Computed values

formula, symmetry, case, theory, result, measured
Co₃Mn, "P4/mmm, no. 123", -, PET-OMat-S (machine-learned potential), incompressibility 148 GPa, -
ordered In₀.₇₅Ga₀.₂₅Se₀.₇₅S₀.₂₅, "P3m1, no. 156", "neutral point defect V(Se) (site 1 of 3), 32-atom supercell, elemental reference states", PBE+D3(BJ), formation enthalpy 2.06 eV, -
Co₂HfSi, "P4/mmm, no. 123", -, PET-OMat-S (machine-learned potential), arithmetic mean of the Voigt and Reuss shear moduli 65.50 GPa; modulus of elasticity (Hill average) 175.5 GPa; C11 235.6 GPa; C12 136.9 GPa; C13 151.0 GPa; C33 311.5 GPa, -
Tl₃ClBr₂, "P-6m2, no. 187", "at a (0001) biaxial strain of -2.4%, indices referred to the ordered structure's axes", GGA-PBE, lattice constant a 4.476 Å; c lattice constant 12.50 Å, -
rocksalt ZnO, -, -, RPBE, cell volume per atom 10.4 Å^3/atom, "ZnO (P63mc): volume 11.90 Å³/atom (293 K, diffraction)"
Pt2NiCuAl5, P3m1, -, GGA-PBE, mean density of states in a window of roughly ±0.2 eV centred on E_F 0.500 states/eV per atom, -
ordered In₀.₇₅Al₀.₂₅N, "Pm, no. 6", "neutral point defect Arᵢ, calculated in a cell of 32 atoms", r²SCAN, largest displacement magnitude among host-lattice atoms 1.563 Å, -
Al₆TiPt₂, "C2/m, no. 12", "point defect Zn(Al) (4-fold site), site fraction 1/24", PET-MAD-S 1.6 (machine-learned potential), substitution energy E_sub 0.85 eV, -
SnAuAg, "I4mm, no. 107", "(100) face, thickness t = 9.2 Å", revPBE, workfunction 3.92 eV, -
alpha-quartz BeF₂, "P3₁21, no. 152", "(0001) face, thickness t = 5.2 Å", HSE06@PBE, calculated direct band gap 9.581 eV, -
ordered W₀.₅Mo₀.₅STe, "P-6m2, no. 187", "point defect Cr(Mo), -1.6% biaxial strain in the (0001) plane (indexed on the ordered cell), 1 in 4", rVV10, lattice constant a 3.344 Å; c lattice constant 13.37 Å; average nearest-neighbor distance at the 6-coordinate dopant site 2.396 Å; volume change per atom -0.527 %, -
ordered Hf₀.₅Zr₀.₅O₂, "P2₁, no. 4", "(001) face, thickness t = 10.6 Å", GGA-PBE, γ_surf 2.01 J/m², -